Simulation summary

We ran PBE on the (001) face of iron difluoride (FeF2) (P42/mnm, #136) (d_slab = 5.6 Å) (remark: not the ground state) and found that its largest spin moment on one atom is 3.678 μB. When SnSi2(110) surface (I4/mmm, #139) (d_slab = 11.8 Å) is calculated with SCAN (remark: doubtful: the k-mesh, or the interpolation on it, may be too coarse), the density of states within about 0.2 eV of the Fermi level is 0.381 states/eV per atom. We ran r²SCAN+rVV10 on TaW2CN2(010) surface (Amm2, #38) (d_slab = 4.4 Å) and found that its work function is 4.69 eV. When SrCaSn2O6 (I-42m, #121) is calculated with PBE, the mean electron mass is 0.29 electron masses. We ran PBE+D3 on carborundum (SiC) (P63mc, #186) (ε_biaxial = +4.5%, strain plane (0001)) and found that its computed widest gap near the Fermi level is 1.797 eV and its computed gap between filled and empty levels is 1.797 eV. Experiment gives unstrained SiC (4H, P63mc) a band gap of 3.26 eV (below 5 K). We ran HSE06@PBE on the (110) surface of zinc-blende GaN (F-43m) (7.9 Å film) and found that its electron affinity is 3.87 eV. When GaN (P63mc) is measured, the electron affinity is 4.11 eV (n-type). We ran HSE06 on neutral interstitial O in ceria (ceric oxide) (Fm-3m, #225) (cell size N_atoms = 24) and found that its computed widest gap near the Fermi level is 3.277 eV and its computed gap between filled and empty levels is 3.277 eV. When undoped CeO2 (fluorite, Fm-3m) is measured, the band gap is 3.2 eV (single crystal, UV-visible absorption). When Li4AsVO6 (C2, #5) is calculated with PBE, the volume is 9.1 Å³ per atom. When IrCo (R-3m, #166) (-1.5% biaxial epitaxial strain on (0001), i.e. {111} referred to the cubic parent cell) is calculated with PBE (remark: not the ground state), the lattice constant a is 2.624 Å and the lattice constant c is 12.70 Å. When A15 Mo3Ir is calculated with PBEsol, the density of states within about 0.4 eV of the Fermi level is 1.086 states/eV per atom. When a neutral Li interstitial in MgGeN2 (P3m1) (under -2.25% of biaxial strain in the (0001) plane (on the ordered crystal's own axes), 36-atom cell) is calculated with LDA, the computed widest gap near the Fermi level is 0.508 eV and the computed gap between filled and empty levels is 0.000 eV. Experimentally, MgGeN2 (Pna21) has a band gap of 4.28 eV (film, optical transmittance). When an ultrathin sheet of SnHfO3 (R-3, #148) (1 layer thick) is calculated with PBEsol, the computed smallest direct gap is 3.854 eV. When cubic barium yttrium tantalate is calculated with revPBE, the computed band gap is 3.50 eV. Measurements on Ba2YTaO6 (Fm-3m) find a band gap of 4.6 eV (powder, diffuse reflectance). When SrCa3Se4 (Pm-3m, #221) is calculated with LDA (remark: doubtful: it includes the strain energy of another functional's geometry), the energy of mixing from SrSe and CaSe in the Fm-3m structure is 24.07 meV/atom. When a neutral In antisite on the Te site in NaCl-type indium(II) telluride (cell size N_atoms = 32) is calculated with PBEsol, the density of states within about 0.4 eV of the Fermi level is 0.390 states/eV per atom. When ZnHgTe2 (R3m, #160) is calculated with PBEsol+D3(BJ), the computed band gap is 0.00 eV. We ran LDA on an ultrathin sheet of GeAsSe (Pnna, #52) (3L) and found that its cleavage energy is 0.27 J/m². When Lu3AlO6 (R-3, #148) is calculated with HSE06@PBE, the computed band gap is 6.42 eV. We ran PBEsol on Bi3Sb(010) surface (Cm, #8) (d_slab = 4.5 Å) and found that its computed band gap is 0.00 eV. When Heusler TiCo2Sn(110) surface (d_slab = 4.2 Å) is calculated with LDA, the work function is 4.29 eV. When Li incorporated on the Ag sublattice in AgCuIn4 (I422, #97) (1 of 4 replaced) is calculated with PBE, the lattice constant a is 6.746 Å, the lattice constant c is 5.723 Å, the mean distance from the doped site to its 10 nearest neighbours is 2.858 Å and the change in volume per atom is -0.910 %. When a neutral Ti antisite on the Nb site in TiNbO4 (P-421m, #113) (24 atoms per supercell, pure elements as reference) is calculated with SevenNet-l3i5 (machine-learned potential), the defect formation energy is -1.87 eV. When AlInGa2As4 (Pm, #6) is calculated with MS2 (remark: doubtful: it includes the strain energy of another functional's geometry), the energy of mixing from InGaAs2 and AlGaAs2 in the R3m structure is 4.387 meV/atom. We ran PBE+D3(BJ) on an ultrathin sheet of ScNbP2Br2 (Pm, #6) (2L) (remark: doubtful) and found that its ionization potential is 5.69 eV. We ran PBE on CuTiSn (P63mc, #186) and found that its volume is 17.1 Å³ per atom. We ran SCAN on an ultrathin sheet of MoSeTe (P3m1, #156) (4L) (remark: doubtful) and found that its work function is 4.15 eV. We ran PET-OMat-S (machine-learned potential) on Cu incorporated on the Zn sublattice in MoSi2-type Ti2Zn (1 of 9 replaced) and found that its substitution energy is 0.18 eV. We ran r2SCAN on Ti3CoPd2Ge3(110) surface (Amm2, #38) (d_slab = 7.1 Å) and found that its density of states within about 0.2 eV of the Fermi level is 0.618 states/eV per atom. We ran r2SCAN on the (010) surface of NaNO2 (Imm2) (11.0 Å film) and found that its electron affinity is 4.22 eV. When Sr2CoNiO5 (P4/mmm, #123) is calculated with WC, the net moment is 0.44 μB per atom. When ZrNb2CN2(010) surface (Immm, #71) (d_slab = 9.0 Å) is calculated with r²SCAN+rVV10 (remark: doubtful: the k-mesh, or the interpolation on it, may be too coarse), the density of states within about 0.2 eV of the Fermi level is 0.427 states/eV per atom. We ran MACE-MPA-0 (machine-learned potential) on ZrHf2TiO8 (P-1) and found that its volume is 12.4 Å³ per atom.